DFT results

Within PET-OMat-S (machine-learned potential), Ta2MoC3 in C2/m (-0.75% uniaxial strain along [001]) is found to have an energy relative to the unstrained cell of 0.870 meV/atom and a uniaxial stress, positive in tension of -3.393 GPa.

InAgO in Cmme was studied in MACE-MPA-0 (machine-learned potential), where its highest zone-centre vibration of the computed cell equals 447.1 cm⁻¹.

Within DFT (PBEsol), Pt6GeAl in P4/mmm (at 1.5 GPa) is found to have a volume of 15 Å³ per atom.

CoNiO2 in R-3m (-3.6% biaxial strain in the (0001) plane) was studied in DFT (PBEsol), where its net moment equals 0.3 μB per atom.

Within HSE06 hybrid DFT, B1 LiCl is found to have a calculated smallest direct gap of 7.976 eV. When it is measured, the band gap is 9.33 eV.

Mo2SSe3 in P3m1 (+4.5% shear strain between [1-100] and [11-20]) was studied in PBE+D3(BJ) (remark: doubtful), where its mean electron mass equals 0.57 electron masses.

Within rSCAN, KLaWO4 in I4mm is found to have a density of states within about 0.2 eV of the Fermi level of 0.385 states/eV per atom.

Within PET-OMat-S (machine-learned potential), MoMnN in C2/c is found to have an energy relative to the I-4m2 order of -48.51 meV/atom.

Within MACE-MPA-0 (machine-learned potential), beta-Cu2HgI4 (+1.2% biaxial strain in the (100) plane) is found to have a volume of 36 Å³ per atom. When unstrained Cu2HgI4 (I-42m) is measured, the volume is 32.45 Å³/atom (diffraction).

LaYO3 in R-3c was studied in MACE-MPA-0 (machine-learned potential), where its volume equals 16 Å³ per atom.

GeSi3O8 in C2 was studied in RPBE, where its calculated smallest direct gap equals 4.631 eV.

GeMoAs2F4 in Amm2 was studied in mBJ, where its mean electron mass equals 1.08 electron masses.

Within DFT (PBE), SrCaZr2O6 in P4/mmm is found to have a volume of 14 Å³ per atom.

MnFeCr4S8 in F-43m was studied in r2SCAN meta-GGA (remark: not the ground state), where its calculated band gap equals 0.0 eV.

WMoS2Te2 in P3m1 (+4.5% biaxial strain in the (0001) plane, other dimensions held) was studied in PET-OMat-S+D3(BJ) (machine-learned potential) (remark: without LO-TO splitting), where its top optical phonon equals 383 cm⁻¹.

AgGa in Pm-3m was studied in DFT (PBEsol) (remark: without LO-TO splitting), where its top optical phonon equals 123 cm⁻¹.